Q: What does DFT-r2SCAN give for a (001)-oriented wolframite-type nickel(II) tungstate surface (4.9 Å film)?
A: The ionization energy is 7.2 eV.

Q: What does DFT-r2SCAN give for a sheet of Cu2WP2Cl2 (remark: doubtful)?
A: The ionization energy is 4.6 eV.

Task: estimate the PBE+D3 result for a 2D slab of CdBiO2Cl (#11) (2 layers).
Answer: ionization energy 6.8 eV

Task: estimate the DFT-HSE06 result for a 2D slab of Ge2AsP.
Answer: ionization energy 5.8 eV

Q: What does DFT (LDA) give for a 2D slab of BiAsSeTe2 (remark: doubtful)?
A: The ionization energy is 5.5 eV.

Task: estimate the r2SCAN+D3(BJ) result for a 2D slab of rhombohedral antimony(III) selenide (2 layers).
Answer: ionization energy 5.3 eV
In experiments on Sb2Se3 (orthorhombic, Pbnm setting, Pnma), the ionisation energy is 5.13 eV ((100) face, XPS valence band edge and secondary electron cut-off).

Task: estimate the DFT-PBE result for a (100)-oriented α-calcium dihydride surface (14.8 Å film).
Answer: ionization energy 5.3 eV

Q: What does DFT-PBE give for a (11-20)-oriented Li4CdP2 surface (#166) (8.7 Å film)?
A: The ionization energy is 4.2 eV.

Q: What does DFT-HSE06 give for a (11-20)-oriented InGaAlSb3 surface (#156) (6.6 Å film)?
A: The ionization energy is 5.1 eV.

Task: estimate the DFT-PBE result for a (010) slab of Pb2ZrTiO6 (lead zirconate titanate 50/50) (#38) (4.0 Å film).
Answer: ionization energy 4.9 eV

Task: estimate the DFT-r2SCAN result for a (001)-oriented alpha-magnesium dihydride surface (4.5 Å film).
Answer: ionization energy 5.2 eV

Task: estimate the DFT-r2SCAN result for a (11-20)-oriented CaFCl surface (#194) (7.9 Å film).
Answer: ionization energy 7.3 eV

Q: What does DFT-HSE06 give for a sheet of CaMg2I6?
A: The ionization energy is 7.1 eV.

Q: What does DFT-PBE give for the (10-10) surface of wurtzite MgTe (P63mc) (8.0 Å film)?
A: The ionization energy is 5.8 eV.

Task: estimate the r2SCAN+D4 result for a (110)-oriented B3 beryllium telluride surface (5.9 Å film).
Answer: ionization energy 5.7 eV

Task: estimate the DFT (LDA) result for a (010)-oriented GaAlAs2 surface (#8) (8.0 Å film).
Answer: ionization energy 5.2 eV

Q: What does DFT (LDA) give for a (11-20)-oriented CuInPI surface (#160) (6.2 Å film)?
A: The ionization energy is 5.2 eV.

Task: estimate the HSE03 result for a 2D slab of SiSSe (#156) (4 layers) (remark: doubtful).
Answer: ionization energy 5.3 eV

Task: estimate the DFT-PBE result for a (111) slab of cubic rubidium hexabromostannate(IV) (19.1 Å film).
Answer: ionization energy 6.4 eV

Q: What does DFT-PBEsol give for a (010)-oriented Al3NPSb surface (#8) (7.3 Å film)?
A: The ionization energy is 5.0 eV.

Q: What does HSE06@PBE give for a (11-20)-oriented MgZnTe2 surface (#160) (8.8 Å film)?
A: The ionization energy is 6.0 eV.

Q: What does SCAN give for a (0001)-oriented phenacite-type germanium(IV) nitride surface (6.2 Å film)?
A: The ionization energy is 6.5 eV.

Task: estimate the DFT-PBE result for a (11-20)-oriented Cd3SSeTe surface (#156) (6.5 Å film).
Answer: ionization energy 5.5 eV

Task: estimate the DFT-r2SCAN result for a (10-10)-oriented HfTa2O6 surface (#164) (6.3 Å film).
Answer: ionization energy 5.0 eV